Computed values

* orthorhombic MgCdZn₂Se₄ (No. 25): PBEsol (remark: without LO-TO splitting) top zone-centre optical mode 318 cm-1
* orthorhombic Ti₃GeO₈ (No. 47): PBEsol (remark: without LO-TO splitting) top zone-centre optical mode 806 cm-1
* trigonal Ag₂Ga₂STe₃ (No. 156), on the lattice of In2Ga2STe3: r²SCAN+D3(BJ) (remark: without LO-TO splitting) top zone-centre optical mode 280 cm-1
* trigonal RbAlAsH (No. 156): optPBE-vdW (remark: without LO-TO splitting) top zone-centre optical mode 1590 cm-1
* PbSi2CGe2 (P3m1): HISS (remark: without LO-TO splitting) top zone-centre optical mode 774 cm-1
* hexagonal KAuBr₂ (No. 194), on the lattice of KAuCl2: AM05 (remark: without LO-TO splitting) top zone-centre optical mode 275 cm-1
* Na2SO4 (I-42m): PBEsol (remark: without LO-TO splitting) top zone-centre optical mode 1091 cm-1 [experimental value: Na2SO4 (thenardite, Fddd): highest zone-centre phonon = 1154 cm⁻¹ (Raman spectroscopy)]
* tetragonal Hg₄SeTe₃ (No. 121): PBEsol (remark: without LO-TO splitting) top zone-centre optical mode 157 cm-1
* tetragonal CaFe₂SiP (No. 107): MACE-MPA-0 (machine-learned potential) (remark: without LO-TO splitting) top zone-centre optical mode 369 cm-1
* Al3PSb2 (P3m1): PBEsol (remark: without LO-TO splitting) top zone-centre optical mode 413 cm-1
* tetragonal MgCdPb₂N₄ (No. 82): SevenNet-l3i5 (machine-learned potential) (remark: without LO-TO splitting) top zone-centre optical mode 491 cm-1
* Ir2PtNiAl2 (P4mm), on the lattice of Co2PtNiAl2: PBEsol (remark: without LO-TO splitting) top zone-centre optical mode 457 cm-1
* hexagonal InAl₃Te₄ (No. 186): PET-MAD-S 1.6+D3(BJ) (machine-learned potential) (remark: without LO-TO splitting) top zone-centre optical mode 439 cm-1
* trigonal Ga₂AlP₂Sb (No. 156): r²SCAN (remark: without LO-TO splitting) top zone-centre optical mode 426 cm-1
* rhombohedral Ga₂Al₃P₂Sb₃ (No. 160), at 6 GPa: PBEsol (remark: without LO-TO splitting) top zone-centre optical mode 411 cm-1
* orthorhombic HfTi₂Ga (No. 47): PBEsol (remark: without LO-TO splitting) top zone-centre optical mode 238 cm-1
* monoclinic CsRb₃Br₈ (No. 8): r²SCAN (remark: without LO-TO splitting) top zone-centre optical mode 210 cm-1
* Ba2Hg3Ga (Pmm2): PET-OMat-S (machine-learned potential) (remark: doubtful: it relaxed to a cell whose proportions differ from the given one's by over 8%; without LO-TO splitting) top zone-centre optical mode 130 cm-1
* cubic boron arsenide: r²SCAN (remark: without LO-TO splitting) top zone-centre optical mode 699 cm-1 [experimental value: highest zone-centre phonon = 698 cm⁻¹ (zinc blende, single crystal, 294 K, Raman spectroscopy)]
* beta-As2Te3 (R-3m), +1.6% biaxial strain in the (0001) plane, other dimensions held: r²SCAN+D3(BJ) (remark: without LO-TO splitting) top zone-centre optical mode 200 cm-1 [experimental value: unstrained As2Te3 (R-3m): highest zone-centre phonon = 198.3 cm⁻¹ (powder, 295 K, Raman scattering)]
* rhombohedral Mg₅SSeTe₃ (No. 160), +1.6% uniaxial strain along [0001], other dimensions held: PBEsol (remark: without LO-TO splitting) top zone-centre optical mode 355 cm-1
* orthorhombic Ca₂Zn₂Al (No. 71): HSE06 (remark: without LO-TO splitting) top zone-centre optical mode 279 cm-1
* orthorhombic BaPdZn₂Ga (No. 44), at 2 GPa: HSE06 (remark: without LO-TO splitting) top zone-centre optical mode 200 cm-1
* Ag5Al (P4/mmm): PET-MAD-S 1.6 (machine-learned potential) (remark: without LO-TO splitting) top zone-centre optical mode 243 cm-1
* tetragonal K₃CdH₅ (No. 140): PBEsol (remark: without LO-TO splitting) top zone-centre optical mode 1471 cm-1
* rhombohedral CdZnSn₂O₆ (No. 146), on the lattice of CoZnSn2O6: HISS (remark: without LO-TO splitting) top zone-centre optical mode 729 cm-1
* trigonal BaLaNi₂As₂ (No. 164): PBEsol (remark: without LO-TO splitting) top zone-centre optical mode 242 cm-1
* cinnabar-type mercuric oxide, +1.6% uniaxial strain along [0001]: r²SCAN+D3(BJ) (remark: without LO-TO splitting) top zone-centre optical mode 598 cm-1
* Be3HgTe4 (P-43m): LDA (remark: without LO-TO splitting) top zone-centre optical mode 484 cm-1
* Sc2AgIn (P4/mmm), at 1 GPa: LDA (remark: doubtful; without LO-TO splitting) top zone-centre optical mode 224 cm-1
* tetragonal TiIrRhIn (No. 119), -0.5% biaxial strain in the (001) plane: PET-OMAD-S (machine-learned potential) (remark: without LO-TO splitting) top zone-centre optical mode 241 cm-1
* orthorhombic Hf₂ZrTiO₈ (No. 35), +2.4% biaxial strain in the (001) plane, other dimensions held: PBEsol (remark: without LO-TO splitting) top zone-centre optical mode 731 cm-1